DFT (PBE) gives Pt3NiGeSi3 (Pm) a volume per atom of 15.0 Å³/atom.
DFT-LDA predicts that MoW (Cmmm) (+1.5% biaxial strain parallel to (010)) has a volume per atom of 15.6 Å³/atom.
DFT (PBEsol) gives NaCl-type MoN a DOS near E_F (about ±0.2 eV) of 0.822 states/eV per atom.
PET-MAD-S 1.6 (machine-learned potential) predicts that Sn2Zn3Pt3 (Pmm2) (-1% biaxial strain parallel to (010)) has a volume per atom of 17.1 Å³/atom.
DFT (PBE) predicts that antifluorite Li2O (+2% biaxial strain parallel to (111)) has a volume per atom of 8.8 Å³/atom. Experimentally, unstrained Li2O (Fm-3m) has a volume of 8.23 Å³/atom (diffraction).
MS2 gives Mn4LiO8 (R-3m) a calculated electronic band gap of 0.00 eV.
SevenNet-0 (machine-learned potential) predicts that GeSi2C2 (R3m) (remark: doubtful: it includes the strain energy of another functional's geometry) has an enthalpy of formation of 0.65 eV/atom.
r2SCAN meta-GGA predicts that In3PdNi2 (Cmmm) (+1% biaxial strain parallel to (001)) has a cell parameter a of 5.467 Å, a b of 9.310 Å, a c lattice constant of 4.352 Å, a density of 8.520 g/cm^3, an average distance from each atom to its closest neighbor of 2.665 Å and a minimum first-shell distance around Pd of 2.699 Å.
PBE+U predicts that VMnTb2O6 (P2_1/c) has a cell parameter a of 5.353 Å, a b of 5.729 Å, a c lattice constant of 9.472 Å and a lattice angle β of the conventional cell of 124.1 °.
PBE+D3(BJ) gives Mo2W2S7Se (Cm) a cell parameter a of 25.01 Å, a b of 3.168 Å, a c lattice constant of 5.484 Å, a density of 6.761 g/cm^3, an average distance from each atom to its closest neighbor of 2.411 Å and a lattice angle β of the conventional cell of 102.6 °.
DFT (PBEsol) gives MgCu2ZnO4 (P3m1) an enthalpy of formation of -1.23 eV/atom.
GFN1-xTB (tight binding) gives SnSi3C4 (Amm2) (+1.6% uniaxial strain along [100], other dimensions held) a lowest optical phonon frequency at Γ (imaginary shown as negative) of 138.4 cm-1.
r2SCAN meta-GGA gives a sheet of Pt2SnS2Te3Se (uniaxially strained by +2.4% along a shortest lattice vector, transverse dimensions unchanged) an average distance from each atom to its closest neighbor of 2.538 Å, a z_max − z_min of the atomic positions of 3.174 Å, a minimum first-shell distance around S of 2.414 Å and a maximum first-shell bond length around sulfur of 2.598 Å.
r2SCAN meta-GGA gives Zn2SnMgO4 (P3m1) a conduction-band effective mass of 0.49 m_0.
DFT (PBEsol) predicts that W6Ta (C2/m) (-3.6% biaxial strain parallel to (001)) has a volume per atom of 15.3 Å³/atom.
rev-vdW-DF2 gives Sn6C5Ge (P3m1) a volume per atom of 18.0 Å³/atom.
DFT-LDA predicts that IrCu2Al3 (Cmmm) (+3.6% biaxial strain in the (001) plane) has a volume per atom of 13.1 Å³/atom.
DFT (PBEsol) predicts that CoFe4Mn3 (C2/m) has an enthalpy of formation of 0.07 eV/atom.
EAM (force field) predicts that Ni (Im-3m) has a volume per atom of 10.7 Å³/atom. As measured, Ni (Fm-3m) has a volume of 10.94 Å³/atom (293 K, diffraction).
DFT-LDA predicts that a sheet of Al4N3Cl3 (on the lattice of Ga4N3Cl3) (remark: doubtful) has an ionization potential (IP) of 6.68 eV.
DFT (PBEsol) predicts that VCr3TaN5 (Cm) (+1.2% uniaxial deformation along [010]) has a cell parameter a of 11.55 Å, a b of 2.777 Å, a c lattice constant of 5.409 Å, a density of 8.801 g/cm^3, an average distance from each atom to its closest neighbor of 2.001 Å and a minimum first-shell distance around Ta of 2.080 Å.
DFT (PBE) gives CuAlCr4S8 (F-43m) a net magnetic moment μ of 0.86 μB per atom.
LAK predicts that In5P2Sb3 (I-4m2) has a volume per atom of 32.9 Å³/atom.
DFT (PBE) gives NaFeO2 (C2/m) (+2.4% biaxial strain in the (100) plane) a maximum atom-resolved spin moment of 3.842 Bohr magnetons, a strain energy of 6.824 meV atom⁻¹ and a direction-averaged in-plane stress σ_ip (positive for tension) of 4.482 GPa. As measured, unstrained NaFeO2 (β, Pna21) has an ordered moment of 4.2 μB (for Fe, 290 K).